Simulation summary

| crystal | symmetry | case | theory | remark | result | experiment |
|---|---|---|---|---|---|---|
| rhombohedral PtNi3Ga4 | R3 | - | MS2 | - | density of states within about 0.2 eV of the Fermi level 0.313 states/eV per atom | - |
| rutile WO2 | P42/mnm | - | DFT-LDA | - | volume 10.6 Å³/atom | WO2 (P21/c): volume = 11.09 Å³/atom (diffraction) |
| orthorhombic bismuth metasilicate | Cmc2_1 | - | DFT (PBE) | - | volume 14.5 Å³/atom | - |
| YSc2GaN4 | R-3m | - | r2SCAN meta-GGA | - | hole mass (harmonic mean over directions) 0.626 m_e; shear modulus (Hill average) 104.3 GPa; Young's modulus (Hill average) 266.6 GPa; elastic constant C11 366.6 GPa; elastic constant C12 135.1 GPa | - |
| anti-K2NiF4-type Ca4As2O | - | uniaxially strained by +2% along [001], zero transverse strain | DFT (PBEsol) | - | calculated band gap 1.16 eV | - |
| tetragonal ordered Ti0.5Zr0.5O2 | I4_1/a | - | PW91 | - | energy relative to the R-3m structure -174.5 meV/atom | - |
| orthorhombic NaYV2O6 | Pmn2_1 | - | PBE+U | - | lattice constant a 7.692 Å; lattice constant b 5.488 Å; lattice constant c 5.243 Å | - |
| A15 Zr3Sn | - | - | DFT (PBE) | - | volume 22.6 Å³/atom | volume = 22.31 Å³/atom (diffraction) |
| rhombohedral NbSSe | R3m | same cell size and shape as MoSSe | r2SCAN+rVV10 | - | density of states within about 0.2 eV of the Fermi level 0.783 states/eV per atom; mean Fermi velocity 2.698 10⁵ m/s | - |
| trigonal NbMo2ReS8 | P3m1 | - | HSE06 hybrid DFT | - | calculated band gap 0.00 eV | - |
| trigonal ordered Cd0.5Mg0.5Se | P3m1 | - | PBEsol+D3(BJ) | - | energy of formation -0.80 eV/atom | - |
| orthorhombic palladium monosilicide | - | - | PET-OMAD-S (machine-learned potential) | - | energy of formation -0.63 eV/atom | formation enthalpy = -54 kJ/mol |
| rock-salt TiN | Fm-3m | - | PET-MAD-S 1.6 (machine-learned potential) | - | shear modulus (Hill average) 153.3 GPa; Young's modulus (Hill average) 382.4 GPa; elastic constant C11 550.1 GPa; elastic constant C12 103.4 GPa; elastic constant C44 118.6 GPa; Poisson's ratio (Hill average) 0.247 | shear modulus = 210 GPa (polycrystal, 298 K), Young's modulus = 343 GPa, C11 = 625 GPa (cubic), C12 = 171 GPa (cubic), C44 = 163 GPa (cubic), Poisson's ratio = 0.25 |
| tetragonal Hf3GeO8 | P-4m2 | - | DFT (PBEsol) | - | volume 10.7 Å³/atom | - |
| MgCdTe2 | P-4m2 | - | r2SCAN+rVV10 | - | calculated band gap 2.00 eV | - |
| tetragonal TiTaMo6 | P4/mmm | at 3 gigapascals | EAM (force field) | - | volume 15.8 Å³/atom | - |
| cubic ordered Mg0.5Zn0.5Al2O4 | F-43m | at 5 gigapascals | DFT (PBE) | - | volume 9.5 Å³/atom | - |
| tetragonal ordered Ga0.5In0.5N | P-4m2 | - | PBE+D3(BJ) | - | calculated band gap 0.28 eV | Ga0.5In0.5N (alloy, wurtzite, P63mc): band gap = 1.75 eV (film, 295 K, optical absorption) |
| BiSbTe2 | P3m1 | -3.6% biaxial strain in the (0001) plane | vdW-DF-cx | - | volume 31.7 Å³/atom | - |
| trigonal Sc3C2F | P-3m1 | P-3m1 configuration, 33% heteroatomic pairs | r2SCAN meta-GGA | - | lattice constant a 3.337 Å; lattice constant c 8.232 Å; density 3.721 g/cm³; mean distance to the nearest neighbour 2.281 Å | - |
| rhombohedral ordered LiTa0.5Nb0.5O3 | R-3 | uniaxially strained by +1% along [1-100] | PW91 | - | volume 11.0 Å³/atom | - |
| hexagonal GaP (gallium phosphide) | P6_3mc | same cell size and shape as InP | DFT (PBE) | doubtful | shear modulus (Hill average) 31.79 GPa; Young's modulus (Hill average) 61.18 GPa; elastic constant C11 63.24 GPa; elastic constant C12 -0.93 GPa; elastic constant C13 -5.47 GPa; elastic constant C33 67.94 GPa | unstrained GaP (F-43m): shear modulus = 56.5 GPa, Young's modulus = 139 GPa (polycrystal, 298 K) |
| monoclinic ordered Mg0.5Zn0.5O | Cm | - | DFT (PBE) | - | mean electron mass 0.27 m_e | - |
| wurtzite MgO | P63mc | +2.4% uniaxial strain along [0001], other dimensions held | HSE06@PBE | - | calculated smallest direct gap 5.018 eV | unstrained MgO (Fm-3m): band gap = 7.7 eV (direct, optical) |
| monoclinic FeNiP | Pm | +2% equibiaxial strain in (010) | PET-OMat-S (machine-learned potential) | - | volume 11.2 Å³/atom | - |
| cubic Pd2AgAu | Fm-3m | - | PET-OMat-S (machine-learned potential) | - | elastic constant C11 130.5 GPa; elastic constant C12 131.0 GPa; elastic constant C44 79.80 GPa | - |
| Cr3Mn3Bi2 | P-6m2 | - | LAK | doubtful | net moment 1.11 μB/atom | - |
| ScInSe2Te | - | two-dimensional crystal | HSE06 hybrid DFT | - | calculated smallest direct gap 2.069 eV | - |
| cubic Ba2LaFeO6 | Fm-3m | - | PET-OMat-S (machine-learned potential) | without LO-TO splitting | top optical phonon 543 cm-1 | - |
| tetragonal CuCd2GaS4 | I-42m | -2.4% equibiaxial strain in (100) | HSE06 hybrid DFT | - | calculated smallest direct gap 1.821 eV | - |
| Ruddlesden-Popper Ba3Zr2S7 | I4/mmm | - | SevenNet-l3i5 (machine-learned potential) | - | volume 27.4 Å³/atom | volume = 26.55 Å³/atom (295 K, diffraction) |
| wurtzite zinc sulfide | P6_3mc | wurtzite input cell | DFT-LDA | - | calculated smallest direct gap 2.278 eV | band gap = 3.91 eV (2H, 2 K, gap at Gamma) |